Computed values

[SCAN] rock-salt YAs: volume = 25 Å³/atom; vs experiment: volume 24.21 Å³/atom (diffraction)
[PET-OMAD-S (machine-learned potential)] CrB-type NiB: volume = 8 Å³/atom; vs experiment: volume 8.02 Å³/atom (diffraction)
[PBEsol] ordered Sc0.5Al0.5N (P4/mmm): volume = 10 Å³/atom
[r2SCAN] ordered Al0.75In0.25 (I4/mmm): volume = 18 Å³/atom
[rigid-ion Morse (force field)] normal spinel Mg2TiO4 (Fd-3m): volume = 11 Å³/atom
[PBE] AuScGe (P6_3mc): volume = 19 Å³/atom; vs experiment: volume 18.34 Å³/atom (diffraction)
[LDA] zinc-blende BeS (F-43m): volume = 14 Å³/atom
[r2SCAN] B11 CuTi, under biaxial strain of -3.6% in the (110) plane: volume = 13 Å³/atom; vs experiment: unstrained CuTi (P4/nmm): volume 14.22 Å³/atom (diffraction)
[LDA] ceria (CeO2) (Fm-3m), at p = 4 GPa: volume = 13 Å³/atom; vs experiment: CeO2 (Fm-3m) at ambient pressure: volume 13.20 Å³/atom (diffraction)
[r2SCAN] ω-Zr: volume = 23 Å³/atom; vs experiment: Zr (Im-3m): volume 23.72 Å³/atom (diffraction)
[PBE] TiScN2 (P4/mmm), m/n superlattice, m = 1, n = 1: volume = 10 Å³/atom
[PBEsol] rock-salt InSb (Fm-3m): volume = 28 Å³/atom; vs experiment: InSb (F-43m): volume 33.98 Å³/atom (diffraction)
[PET-OMAD-S (machine-learned potential)] matlockite-type BaFCl (P4/nmm): volume = 23 Å³/atom; vs experiment: volume 23.56 Å³/atom (diffraction)
[PET-MAD-S 1.6 (machine-learned potential)] PtK2Br4 (P4/mmm): volume = 34 Å³/atom
[LDA] half-Heusler NiLuSb (F-43m): volume = 19 Å³/atom; vs experiment: volume 20.04 Å³/atom (diffraction)
[PET-MAD-S 1.6 (machine-learned potential)] ZnCa2N2 (I4/mmm), under biaxial strain of +0.8% in the (001) plane: volume = 16 Å³/atom; vs experiment: unstrained ZnCa2N2 (I4/mmm): volume 16.26 Å³/atom (diffraction)